First-principles data

| Formula | Symmetry | System | expt. | Method | Remark | Result |
|---|---|---|---|---|---|---|
| delafossite CuRhO2 | - | shear strain of +0.75% between the [0001] and [1-100] directions | - | DFT (PBEsol) | doubtful | orientationally averaged electronic relative permittivity ε_r,∞ 12.01; directionally averaged long-wavelength refractive index 3.465 |
| wurtzite CdS | - | (0001)-plane biaxial strain: -0.75% | unstrained CdS (P63mc): refractive index = 2.5 (average index); unstrained CdS (wurtzite, P63mc): electronic permittivity = 5.2 (averaged) | DFT (PBE) | doubtful | orientationally averaged electronic relative permittivity ε_r,∞ 6.182; directionally averaged long-wavelength refractive index 2.486 |
| cinnabar-type HgTe | - | (0001)-plane biaxial strain: -0.5% | unstrained HgTe (F-43m): refractive index = 3.7; unstrained HgTe (zincblende, F-43m): electronic permittivity = 15.2 (77 K) | DFT (PBE) | doubtful | orientationally averaged electronic relative permittivity ε_r,∞ 14.48; directionally averaged long-wavelength refractive index 3.805 |
| RbBr | Pm-3m, no. 221 | - | RbBr (Fm-3m): electronic permittivity = 2.34, refractive index = 1.553 (single crystal, at 589 nm, 298 K) | DFT-LDA | - | orientationally averaged electronic relative permittivity ε_r,∞ 3.172; directionally averaged long-wavelength refractive index 1.781; optical anisotropy Δn (n_e − n_o) 0.000 |
| SbI3Cl8 | P-1, no. 2 | +1% strain applied along the [100] axis | - | PBE+D3(BJ) | doubtful | orientationally averaged electronic relative permittivity ε_r,∞ 4.502; directionally averaged long-wavelength refractive index 2.122 |
| Mg3Ag2Se4 | P-43m, no. 215 | - | - | DFT (PBEsol) | doubtful | orientationally averaged electronic relative permittivity ε_r,∞ 7.901; directionally averaged long-wavelength refractive index 2.811 |
| Ba2PbTiO6 | Fm-3m | - | - | DFT (PBE) | - | orientationally averaged electronic relative permittivity ε_r,∞ 6.275; directionally averaged long-wavelength refractive index 2.505; optical anisotropy Δn (n_e − n_o) 0.000 |
| TiSiO4 | Cmmm, no. 65 | constrained to the SnSiO4 lattice | - | DFT (PBEsol) | doubtful | orientationally averaged electronic relative permittivity ε_r,∞ 6.016; directionally averaged long-wavelength refractive index 2.453 |